Simulation summary

| compound | space group | case | theory | remark | atomic volume [Å³ per atom] | measured |
|---|---|---|---|---|---|---|
| lithium gold antimonide LiAu$_{2}$Sb$_{2}$ | I4/mmm | under an applied pressure of 1 GPa | r²SCAN | - | 24.6 | - |
| BGa$_{2}$InP$_{4}$ | P3m1 | P3m1 configuration, 10% heteroatomic pairs | GGA-PBE | - | 19.8 | - |
| FeTaO4 | Cmmm | - | GGA-PBEsol | not the ground state | 11.2 | - |
| bismuth oxide Bi$_{2}$O$_{3}$ | Fd$\bar{3}$m | - | LDA | - | 17.0 | Bi2O3 (P-421c): volume 16.88 Å³/atom (diffraction) |
| SiSn | P63mc | - | CHGNet 0.3.0 (machine-learned potential) | - | 27.8 | - |
| CN$_{3}$Ta$_{4}$ | Cmmm | - | GGA-PBEsol | - | 10.7 | - |
| Pb$_{2}$SeSnTe$_{2}$ | Cm | - | GGA-PBEsol | - | 30.9 | - |
| NbW3S8 | Cm | -3% uniaxial strain along [010] | rev-vdW-DF2 | - | 17.7 | - |
| lead zirconium titanium oxide Pb$_{2}$ZrTiO$_{6}$ | I4mm | - | GGA-PBE | - | 14.6 | - |
| cadmium zinc gallium oxide CdZnGa$_{4}$O$_{8}$ | F$\bar{4}$3m | - | MACE-MPA-0+D3(BJ) (machine-learned potential) | - | 11.1 | - |
| intermetallic Ag$_{4}$Cu$_{3}$Al | Pmm2 | - | EAM (force field) | - | 15.4 | - |
| cadmium zinc oxide CdZnO$_{2}$ | P3m1 | - | MACE-MPA-0+D3(BJ) (machine-learned potential) | - | 14.3 | - |
| gallium aluminum antimonide Ga$_{6}$AlSb$_{7}$ | R3m | uniaxial [0001] strain of +0.8% | GGA-PBE | - | 30.2 | - |
| FeGePdSi | P2$_{1}$ | - | PET-OMat-S (machine-learned potential) | - | 13.4 | - |
| BGaN$_{3}$Sb | P3m1 | - | PET-OMAD-S (machine-learned potential) | - | 10.9 | - |
| Cs2Se | P63/mmc | - | PET-OMAD-S (machine-learned potential) | - | 39.1 | - |